Calculated properties

* Y5Sb3 (P63/mcm, #193): DFT-r2SCAN mean energy for a set of vacant lattice sites 1.06 eV
* (100)-oriented Al2FeVHf2 surface (Amm2, #38): DFT-r2SCAN E_ads(H) from r2SCAN -0.77 eV, E_ads(S) from r2SCAN -3.01 eV, r2SCAN-calculated ΔΔE_ads(H − S) 2.24 eV
* B3 MgTe: derived from HSE06, and from the study of doping limits (r2SCAN, against HSE06's band edges) separation of the n-type and p-type Fermi-level pinning energies 3.13 eV
* AlBeB (F-43m, #216): DFT-r2SCAN average volume per atom 10.1 Å³ per atom
* AlPt2Te6 (P-31m, #162): r2SCAN+D4 shear modulus 17 GPa, Young modulus 43 GPa
* delafossite ScCuO2 (R-3m, #166): DFT-r2SCAN average volume per atom 12.7 Å³ per atom; vs expt.: volume 12.75 Å³/atom (diffraction)
* fcc Ni, no spin: r2SCAN+rVV10 formation energy per atom 0.12 eV atom⁻¹
* Pt4La2B (P21/m, #11): DFT-r2SCAN magnetization M 0.00 μB per atom
* Lu3SeS2 (P-3m1): r2SCAN+rVV10 shear modulus 46 GPa, Young modulus 120 GPa
* Al31TlN32 (P-43m, #215): DFT-r2SCAN incompressibility 206 GPa
* CoP3 (Im-3), interstitial Al: DFT-r2SCAN interstitial aluminum binding energy -2.01 eV, voltage for inserting one aluminum atom -0.67 V, ΔV on adding one Al atom 6.1 Å³, change in total magnetization of the cell upon insertion of one Al atom 0.00 μB
* PrAgAsP (P21/m): DFT-HSE06 (remark: 4f levels left out) calculated Eg 0.00 eV